Computed values

Fe5RuPd4 (space group Cmmm, orthorhombic), -2% (100) biaxial strain / PBEsol / longest Fe bond length in the first coordination shell: 2.709 Å / out-of-plane strain normal to (100): 2.412 %
IrMo7 (space group Fm-3m, cubic) / PBEsol / calculated band gap: 0.00 eV
Co3P2O8 (space group Cmce) / PET-OMat-S (machine-learned potential) / bulk elastic modulus: 134 GPa; vs experimental value: Co3P2O8 (farringtonite-type monoclinic, P21/c): bulk modulus 75 GPa (300 K, high-pressure powder XRD)
W2Mo2NbCrC6 (space group Cm), -1.2% biaxial strain in the (001) plane / r2SCAN / calculated band gap: 0.00 eV
VCu2 (space group Cmcm, orthorhombic) / r2SCAN / formation energy from the elements: 0.17 eV per atom
HfZrSn2As2 (space group Ima2) / r2SCAN / formation energy from the elements: -0.56 eV per atom
Li7Cu (space group Cmmm, orthorhombic) / AM05 (remark: doubtful) / DOS within ~0.2 eV of E_F: 0.388 states/eV per atom
Co5GaC2 (space group Immm, orthorhombic), +1% (001) biaxial strain / r2SCAN (remark: doubtful: it relaxed to a cell whose proportions differ from the given one's by over 8%) / total magnetic moment per atom: 0.00 μB/atom
MgAgCl3 (space group R-3, rhombohedral) / PET-OMAD-S (machine-learned potential) / average volume per atom: 21.6 Å^3/atom
hexagonal ZrO, under 20 GPa / mBEEF / DOS within ~0.2 eV of E_F: 0.024 states/eV per atom
IBr3 (space group P-1, triclinic), under 4 GPa / r2SCAN+rVV10 / calculated lowest direct band-gap energy E_dir: 1.120 eV
A-type Y2O3, under uniaxial strain of -3.6% in the [1-100] direction / r2SCAN / harmonic mean of the directional hole effective masses: 0.945 m0 / strain-induced change in total energy: 6.110 meV/atom / applied uniaxial stress (σ > 0 for tension): -4.191 GPa
Mo2RhNi8 (space group C2/m, monoclinic) / PBEsol (remark: without LO-TO splitting) / highest phonon wavenumber at q = 0 (without LO–TO splitting): 274 1/cm
Na4CuP2 (space group R-3m, rhombohedral) / MACE-MPA-0 (machine-learned potential) (remark: without LO-TO splitting) / highest phonon wavenumber at q = 0 (without LO–TO splitting): 381 1/cm
V5S4Se6 (space group P3m1, trigonal), under uniaxial strain of -1.2% in the [1-100] direction / LDA / DOS within ~0.4 eV of E_F: 0.659 states/eV per atom
CrTe (space group I-4m2) / r2SCAN (remark: not the ground state) / average volume per atom: 27.4 Å^3/atom; vs experimental value: CrTe (P63/mmc): volume 21.31 Å³/atom (diffraction)